Simulation summary

With PBEsol, we obtain for YTh2C6 [C2/c] a density of 7.88 g/cm³, an energy above competing phases of 46 meV/atom and a states at Fermi level of 0.31 per eV per atom.
With r2SCAN, we obtain for interstitial H in Zr3TaN4 [R-3m] a binding energy of one added H atom of -1.26 eV, a volume that one added H atom takes up of 3.6 Å³ and a change of the cell's net moment with one H atom added of 0.00 μB.
Calculations on Cd1 F6 Mg2 [#136] with r2SCAN yield a formation energy of -3.38 eV per atom.
Calculations on Mg4Ag11Be [P4mm] with r2SCAN yield a density of 7.95 g/cm³, an energy above competing phases of 51 meV/atom, a cohesive energy of 2.71 eV/atom and a states at Fermi level of 0.25 per eV per atom.
With r²SCAN+rVV10, we obtain for the (210) surface of La3CBi [Pm-3m] a surface energy of 0.96 J/m².
With HSEsol, we obtain for ordered Mg0.5Hg0.5Te [#160] a calculated band gap of 0.98 eV.
Calculations on F5 Sb1 [#15] with HSE06 yield a calculated least direct gap of 6.45 eV and a calculated band gap with spin-orbit coupling of 6.31 eV.
With HSE06, we obtain for Al4Si2C5 [P21/c] a calculated band gap of 2.31 eV.
With optB86b-vdW, we obtain for F47 H1 Sb16 [#8] (non-spin-polarized) a volume of 16.0 Å³ per atom.
Calculations on the Ge5 Sn1 (10-1) surface [#2] with r²SCAN+rVV10 yield a surface energy of 1.15 J/m².
Calculations on Sb replacing Te (SbTe) in Al2 Te3 [#9] with r²SCAN+rVV10, against HSE06's band edges yield a defect's donor level, below the conduction-band bottom of 1.62 eV, a defect's acceptor level, above the valence-band top of 1.22 eV, a defect's deepest level, from the nearer band edge of 0.86 eV, a peak energy of the acceptor's emission of 1.00 eV and a defect's classical barrier to capture of 1.13 eV.
Calculations on Mg12Zn3TcTe16 [I-43m] with r²SCANh (remark: the magnetic order is undecided) yield a magnetic moment of 0.16 μB per atom.
With r²SCAN+rVV10, we obtain for Ba5 O12 Ti3 [#129] a density of 5.87 g/cm³, an energy above competing phases of 23 meV/atom and a cohesive energy of 6.22 eV/atom.
Calculations on Mg1 Nb4 O10 [#1] with HSE06 yield a calculated least direct gap of 1.32 eV and a calculated band gap with spin-orbit coupling of 1.25 eV.
With r2SCAN, we obtain for Sn1 Sr1 [#63] a volume of 34.9 Å³ per atom. When Sn1 Sr1 (Cmcm) is measured, the volume is 33.92 Å³/atom (diffraction).
With r²SCAN+rVV10, we obtain for Gd1 Ge30 Na1 Se8 Te24 [#160] a formation energy of -0.14 eV per atom.
Calculations on ordered Ba0.5Sr1.5FeTiO6 [#123] with r²SCAN+U (remark: the magnetic order is undecided) yield a magnetic moment of 0.40 μB per atom.
Calculations on Ge1 Ti1 Zr1 [#129] (non-spin-polarized) with r2SCAN yield a formation energy of -0.81 eV per atom.
Calculations on B2 Cd1 Ir5 Mg1 Ni1 [#10] with HSE06 yield a largest atomic moment of 1.13 μB and a magnetisation of 0.04 T.
Calculations on ScHf3N4 [Pm-3m] with r2SCAN yield a mean surface energy of the equilibrium shape of 1.62 J/m², a share of the equilibrium shape on its main form of face of 100 %, a flatness of the equilibrium shape of 1, an elongation of the equilibrium shape of 1, a sphericity of the equilibrium shape of 0.81 and a formation energy of a 5 nm particle of -1.833 eV per atom.
Calculations on As2 Si1 Te4 [#84] with DD-RSH-CAM with spin-orbit coupling yield a calculated band gap of 1.46 eV.
Calculations on Rb2LiSbCl6 [Fm-3m] with HSE06 yield a calculated least direct gap of 4.19 eV and a calculated band gap with spin-orbit coupling of 3.51 eV.
Calculations on C8 Nb3 Sc6 [#1] with r2SCAN yield a bulk modulus of 169 GPa.
With r²SCANh, we obtain for Al8 Au1 Bi23 O48 [#6] a volume of 15.1 Å³ per atom.